First-principles data

Task: estimate the HSE06+D3(BJ) result for a Na_{Ag} center in orthorhombic AgNCO [Cmcm] (25% Na doping).
Answer: theoretical largest energy gap near the Fermi level 4.269 eV and theoretical energy gap between occupied and unoccupied states 4.269 eV
Experimentally, undoped AgNCO (Cmcm) has an optical gap of 4.0 eV (optical).